DFT results

When ScTiN2 (P4/mmm) is calculated with GGA-PBEsol, the calculated energy gap is 0.00 eV.

In experiments on unstrained LiO (P63/mmc), the optical gap is 3.0 eV (powder, 295 K, UV/Vis diffuse reflectance). When hexagonal lithium peroxide (-1.5% biaxial strain in the (11-20) plane) is calculated with GGA-PBE, the calculated energy gap is 2.30 eV.

As measured, unstrained AlAs (zincblende, F-43m) has a band gap of 2.15 eV (298 K). When zinc-blende AlAs (F-43m) (+1% uniaxial strain along [111]) is calculated with HSE06@PBE, the calculated energy gap is 2.06 eV.

We ran AM05 on CaAl2Ga2 (P-3m1) (on the lattice of CaAl2Si2) and found that its calculated energy gap is 0.00 eV.

We ran HSE06@PBE on In2GaP3 (I-4m2) (on the lattice of In2AlP3) and found that its calculated energy gap is 1.57 eV.

When antiperovskite Sc3InB (Pm-3m) is calculated with GGA-PBEsol, the calculated energy gap is 0.00 eV.

We ran GGA-PBE on MgCd3Ag4 (Im-3m) and found that its calculated energy gap is 0.00 eV.

Experiment gives Si0.5Ge0.5 (alloy, amorphous) an optical gap of 1.45 eV (film, hydrogenated a-Si,Ge:H, about 50 at.% Ge, glow discharge, Tauc plot). When SiGe (P-6m2) (-1.2% biaxial strain in the (10-10) plane) is calculated with GW (G0W0 from PBE), the calculated energy gap is 0.66 eV.

When ScInAlN3 (P3m1) (on the lattice of ScInGaN3) is calculated with GW (G0W0 from PBE), the calculated energy gap is 2.79 eV.

We ran PBE+D3(BJ) on orthorhombic SiS2 (Ibam) (+3.6% uniaxial strain along [100]) and found that its calculated energy gap is 2.64 eV.

Measurements on unstrained GaAs (F-43m) find a band gap of 1.4 eV (300 K). When zinc-blende GaAs (F-43m) (+0.75% shear strain between [110] and [001]) is calculated with mBJ, the calculated energy gap is 1.42 eV.

In experiments on unstrained CdBr2 (R-3m), the optical gap is 4.96 eV (lowest exciton absorption band). When CdCl2-type cadmium bromide (+2.4% biaxial strain in the (0001) plane) is calculated with HSE06@PBE, the calculated energy gap is 3.59 eV.

We ran DFT-LDA on KLiTe (P4/nmm) (+2% uniaxial strain along [001], other dimensions held) and found that its calculated energy gap is 2.46 eV.

We ran HSE on YScP2O8 (I-4m2) and found that its calculated energy gap is 6.43 eV.

Experimentally, unstrained AlN (wurtzite, P63mc) has a band gap of 6.2 eV (300 K, direct). When w-aluminum nitride (+1% biaxial strain in the (0001) plane) is calculated with HSE06@PBE, the calculated energy gap is 5.33 eV.

Experimentally, CdS (P63mc) has a band gap of 2.4 eV (bulk). We ran PBE+D4 on wurtzite cadmium sulfide (P63mc) and found that its calculated energy gap is 1.19 eV.

We ran rSCAN on GaAlN2 (P3m1) (+2% biaxial strain in the (0001) plane) and found that its calculated energy gap is 3.15 eV.

We ran HSE03 on α-MgH2 (P42/mnm) and found that its calculated energy gap is 4.52 eV.

When cubic Na3SbSe4 (I-43m) is calculated with HSE06@PBE, the calculated energy gap is 1.99 eV.

When Ru4GeSi3 (R3) is calculated with HSEsol, the calculated energy gap is 0.72 eV.

In experiments on GaAlO3 (alloy, R-3c), the band gap is 6.45 eV (film, XPS energy-loss onset). We ran HSE06@PBE on GaAlO3 (R3m) (+1% biaxial strain in the (0001) plane, other dimensions held) and found that its calculated energy gap is 3.49 eV.

We ran rSCAN on WNbSi4 (P4/mmm) and found that its calculated energy gap is 0.00 eV.

When AlSb (F-43m) is measured, the band gap is 1.6 eV (300 K). When aluminum antimonide (AlSb) (F-43m) is calculated with HSE06@PBE, the calculated energy gap is 1.75 eV.

When Si (Fd-3m) is measured, the band gap is 1.12 eV (diamond cubic, 300 K, absorptance spectroscopy with Tauc analysis). We ran HSEsol on diamond cubic silicon (Fd-3m) and found that its calculated energy gap is 1.10 eV.